DFT results

rock-salt magnesium selenide (Fm-3m, No. 225), neutral vacant Se site, 54-atom cell, Se-rich; PBE; E_f: 3.83 eV
hexagonal diamond silicon, (10-10) surface plane, 16.6 Å film, hydrogen-capped; PBEsol; computed lowest direct bandgap: 0.495 eV [expt.: bulk Si (phase not stated): smallest direct gap 3.4 eV (4 K)]
wurtzite indium(III) nitride, N-site C, 5.56% C; PBE (remark: doubtful: the moment doesn't fit the electron count, so bands are partly filled on this k-mesh); total magnetization of the cell: 0.799 Bohr magnetons; maximum spin magnetic moment on a single atom: 0.186 Bohr magnetons
WP2 (C2/m), (100) surface, 7.4 Å film; PBE; E_vac − E_F: 4.72 eV
Hf5ZrSi2O16 (I-4m2, No. 119); PBEsol; CBM effective mass: 1.98 mₑ
MoReS4, neutral vacant S site (next to 1 Mo and 2 Re) in a sheet, 36-atom cell; LDA (remark: doubtful); density of states within about 0.4 eV of the Fermi energy: 0.336 states/eV per atom
Cu2InAlO4 (P-3m1, No. 164), (10-10) surface plane, 8.0 Å film; MACE-MPA-0 (machine-learned potential); specific surface energy: 0.52 J/m^2
Al2SiO5 (Cmcm); HSE06; computed largest energy gap near the Fermi level: 7.556 eV; computed energy of the lowest unoccupied state relative to the highest occupied state: 7.556 eV [expt.: Al2SiO5 (Pnma): band gap 9.1 eV (single crystal, XPS valence edge plus core-level electron energy loss onset)]
Pb3SnSeTe3 (P4/mmm, No. 123); PBE (remark: doubtful); G_H: 25.37 GPa; VRH Young's modulus: 62.94 GPa; elastic constant C11: 73.51 GPa; elastic constant C12: 42.64 GPa; elastic constant C13: 6.23 GPa; elastic constant C33: 106.5 GPa
InAl3AsBi3 (Cm, No. 8), (010) surface plane, 11.1 Å film; PBEsol; specific surface energy: 0.40 J/m^2
InCr3O4Cl4 (Pmm2, No. 25); LDA+U; directionally averaged hole effective mass (harmonic mean): 1.061 mₑ; maximum spin magnetic moment on a single atom: 2.981 Bohr magnetons
Ga4P2AsSb (R3m, No. 160), (11-20) surface plane, 10.0 Å film; PBE; computed bandgap: 0.64 eV
Hf2Pd (I4/mmm, No. 139), Hf-site Zr, 25% Zr; r2SCAN (remark: doubtful); density of states within about 0.4 eV of the Fermi energy: 0.635 states/eV per atom
Zn2Al3 (Immm, No. 71), (010) surface plane, 21.3 Å film; PBE+D3; specific surface energy: 1.23 J/m^2
L12 Ni3Ga, (111) surface plane, 4.1 Å film; PBEsol; E_vac − E_F: 4.97 eV
FeAl (Pm-3m), (110) surface, 8.1 Å film; PBE; specific surface energy: 1.94 J/m^2